Simulation summary

| Compound | Symmetry | System | observed | Functional | Result |
|---|---|---|---|---|---|
| Pb₄SiGe₃ | P3m1 | - | - | PBEsol | density of states within about 0.2 eV of the Fermi level 0.193 states/eV per atom |
| SrAuAs | P-6m2 | at the lattice parameters of SrAuP | - | AM05 | density of states within about 0.2 eV of the Fermi level 0.301 states/eV per atom; mean Fermi velocity 4.315 10⁵ m/s |
| B19 TiAu | - | +0.5% biaxial strain parallel to (001) | TiAu (Pmma): ordered moment = 0.15 μB (for Ti, at 2 K, by neutron diffraction, on a polycrystal) | rVV10 | density of states within about 0.2 eV of the Fermi level 0.941 states/eV per atom; mean Fermi velocity 2.905 10⁵ m/s; spin polarisation near the Fermi level 22.40 %; largest spin moment on one atom 0.693 μB; energy relative to the unstrained cell 0.390 meV/atom; mean in-plane stress, positive in tension 0.890 GPa |
| Ti₂NiAg | P4/mmm | at the lattice parameters of Sc₂NiAg | - | WC | density of states within about 0.2 eV of the Fermi level 1.605 states/eV per atom; mean Fermi velocity 1.865 10⁵ m/s; spin polarisation near the Fermi level 33.93 %; largest spin moment on one atom 0.525 μB |
| Ir₂Al₃ | I4/mmm | - | - | MS2 | density of states within about 0.2 eV of the Fermi level 0.556 states/eV per atom |
| PtAlSi | F-43m | at the lattice parameters of PtGaSi | - | LDA | density of states within about 0.2 eV of the Fermi level 0.333 states/eV per atom; mean Fermi velocity 9.180 10⁵ m/s |
| TaTiCN | Imm2 | - | - | r2SCAN | density of states within about 0.2 eV of the Fermi level 0.499 states/eV per atom; mean Fermi velocity 2.272 10⁵ m/s; Drude plasma energy (mean over directions) 2.600 eV; resistivity times mean free path, ρλ (mean over directions) 20.58 10⁻¹⁶ Ω m² |
| TaPd₂Ni | P4/mmm | -2.4% biaxial strain parallel to (001) | - | HSE06 | density of states within about 0.2 eV of the Fermi level 0.542 states/eV per atom; spin polarisation near the Fermi level 77.96 %; largest spin moment on one atom 0.431 μB; energy relative to the unstrained cell 18.23 meV/atom; mean in-plane stress, positive in tension -9.051 GPa |
| AgAuTe₂ | C2/m | - | - | vdW-DF | density of states within about 0.2 eV of the Fermi level 0.262 states/eV per atom; mean Fermi velocity 4.553 10⁵ m/s |
| YPb₂ | Cmcm | -0.75% biaxial strain parallel to (100) | - | r2SCAN | density of states within about 0.2 eV of the Fermi level 0.461 states/eV per atom |
| Zr₃S₅Te | P3m1 | pressure: 3 GPa | - | r²SCAN+D3(BJ) | density of states within about 0.2 eV of the Fermi level 0.201 states/eV per atom |
| LaScS₂ | R-3m | - | - | WC+SOC | density of states within about 0.2 eV of the Fermi level 0.527 states/eV per atom; mean Fermi velocity 5.625 10⁵ m/s |